We ran PW91 on ferroelectric orthorhombic hafnium(IV) oxide and found that its V/N is 11.4 Å³ per atom. As measured, HfO2 (P21/c) has a volume of 11.53 Å³/atom (diffraction). When AlIn3 (I4/mmm) is calculated with DFT (PBEsol) (remark: doubtful: the cell and its end members may not have kept one structure), the ΔE_mix vs. I4/mmm In and I4/mmm Al is 107.5 meV/atom. When the ferroelectric lithium metatantalate(11-20) surface (10.3 Å thick film) is calculated with PBE0@PBE, the computed direct band gap is 6.005 eV. Measurements on bulk LiTaO3 (R3c) find a smallest direct gap of 4.9 eV (298 K). When ordered Na0.5Li0.5Se (No. 156) is calculated with revPBE (remark: doubtful), the hole conductivity effective mass (directional harmonic mean) is 1.127 m₀. When N substituting for O (next to 4 Y) in LaYO3 (P-3m1) (5.56% N) is calculated with HSE06@PBE, the computed maximum gap around the Fermi energy is 3.474 eV, the computed HOMO-LUMO gap is 1.642 eV, the net spin magnetization integrated over the cell is 1 Bohr magnetons and the largest local spin magnetic moment μ_spin is 0.218 Bohr magnetons. When a sheet of TaWTe4 (Cm) (1 layer) is calculated with DFT (PBEsol), the work function is 4.85 eV. When a 2D form of lead(II) selenite (No. 11) (3 ML) is calculated with PBE+rVV10L, the conduction band minimum below the vacuum level is 3.00 eV. We ran DFT (PBEsol) on the (110) surface of NbW4 (I4/mmm) (9.0 Å film) and found that its surface energy γ is 3.37 J/m^2. We ran DFT (r2SCAN) on the MoSi2-type Hf2Cu(001) surface (No. 139) (11.0 Å thick film) (remark: doubtful: it includes the strain energy of another functional's geometry) and found that its surface energy γ is 2.78 J/m^2. We ran DFT (r2SCAN) on the Pt2Mo-type VNi2(001) surface (No. 71) (7.5 Å thick film) and found that its work function is 4.96 eV. We ran DFT-LDA on In2ScGaO6 (No. 146) (remark: doubtful: it includes the strain energy of another functional's geometry) and found that its E_f is -2.45 eV atom⁻¹. We ran MACE-MPA-0 (machine-learned potential) on the (10-10) surface of LiIO3 (P63) (9.4 Å film) and found that its surface energy γ is 0.35 J/m^2. When WMo2 (No. 69) is calculated with PET-OMAD-S (machine-learned potential), the V/N is 15.5 Å³ per atom. When a neutral N vacancy (next to 1 Ge and 2 Si) in Ge3Si3N8 (P-6) (28-atom cell) is calculated with DFT (PBEsol), the average outward displacement of the defect's nearest neighbors is -0.117 Å and the displacement d_max of the most displaced host atom is 0.359 Å. When a tantalum-on-niobium substitution in NbMoS4 (No. 51) (on 1 of 4 sublattice sites) is calculated with PET-OMat-S (machine-learned potential) (remark: doubtful: it includes the strain energy of another functional's geometry), the substitution energy is -0.10 eV. When the IrCoSi4(11-20) surface (No. 166) (7.7 Å thick film) is calculated with DFT (PBE), the work function is 4.87 eV. We ran DFT (PBE) on a neutral missing oxygen atom (next to 2 Sn) in Pb2SnTiO6 (No. 6) (simulation box of 30 atoms) and found that its average outward displacement of the defect's nearest neighbors is -0.192 Å and its displacement d_max of the most displaced host atom is 0.230 Å. When a 2D form of Bi3SbTe6 (No. 8) (1-layer-thick film) is calculated with PBE+D4, the E_vac − E_VBM is 5.24 eV. We ran DFT (PBEsol) on the CoSbO4(110) surface (No. 74) (6.3 Å thick film) and found that its ⟨d_NN⟩ is 1.885 Å, its film thickness measured between the outermost atomic centers is 4.552 Å and its minimum nearest-neighbour distance is 1.815 Å. We ran r2SCAN+D3(BJ) on Ti3Ta3Ru4Cu2 (No. 164) and found that its density of states within about 0.4 eV of the Fermi energy is 0.500 states/eV per atom. We ran GFN1-xTB (tight binding) on a neutral S vacancy (site 4 of 4) in TaWMo2S8 (P-6m2) (36-atom cell) and found that its density of states within about 0.4 eV of the Fermi energy is 0.226 states/eV per atom. We ran DFT (PBEsol) on a germanium-on-silicon substitution in α-quartz silicon(IV) oxide (on 1 of 9 sublattice sites) and found that its unit-cell edge length a is 4.950 Å, its c-axis lattice parameter is 5.456 Å, its average bond length at the dopant site (4 nearest neighbors) is 1.738 Å and its relative change in mean atomic volume is 0.536 %. We ran DFT (r2SCAN) on the Li5Sn2(0001) surface (No. 166) (6.6 Å thick film) and found that its work function is 2.83 eV. When B1 hafnium(IV) carbide is calculated with DFT (PBE), the density of states within about 0.4 eV of the Fermi energy is 0.134 states/eV per atom.